First-principles data

PtRuNi₂Si₄ [Pm, #6] / revPBE / computed band-gap energy: 0.00 eV
AlGaP₂ [P4̄m2, #115], (2,2) superlattice / GLLB-SC (remark: doubtful) / effective mass of electrons: 0.36 mₑ
WSeTe, sheet, two layers, turned 180°, Te over a hollow / PBE+D3(BJ) (remark: doubtful) / electron affinity (EA): 4.34 eV
GaSe, sheet, two layers, turned 180°, Se over Se / PBE+D3(BJ) / a: 3.767 Å / nearest-neighbor distance averaged over all atoms: 2.461 Å / thickness d from the bottommost to the topmost atom: 13.41 Å / vertical separation of the two layer centers: 8.595 Å
galena (PbS) [Fm-3m] / PBE / average volume per atom: 27.1 Å³/atom [measured: volume = 25.86 Å³/atom (120 K, diffraction)]
ZrScRu₆C₂ [P4/mmm, #123], (1,1) superlattice / PBE / density of states N(E) averaged over approximately EF ± 0.4 eV: 0.440 states/eV per atom / polycrystalline shear modulus in the Voigt-Reuss-Hill approximation: 154.9 GPa / Young's modulus (Voigt–Reuss–Hill average): 385.1 GPa / ν_VRH: 0.243 / vL (polycrystal): 6.985 km/s / S-wave velocity of the polycrystalline material: 4.069 km/s
ZrTiBr2, sheet, two layers, parallel, Br over a hollow / PBE+D3(BJ) / density of states N(E) averaged over approximately EF ± 0.2 eV: 0.602 states/eV per atom / binding energy per unit area between the two layers: 0.358 J m⁻²
InGaAlAs₃ [Pm, #6], (1,1) superlattice / PET-OMat-S (machine-learned potential) / B0: 57 GPa
CoNiSi4 [R-3m] / LDA / average volume per atom: 12.3 Å³/atom
InGa2N3 [Imm2] / r²SCAN+rVV10 / effective mass of electrons: 0.10 mₑ
FeCoPdPtB₄ [Pm, #6], (1,1) superlattice / r²SCAN / density of states N(E) averaged over approximately EF ± 0.4 eV: 0.272 states/eV per atom
HfMoV₂O₈ [C222, #21], (2,2) superlattice / PBEsol / formation energy from the elements: -2.54 eV/atom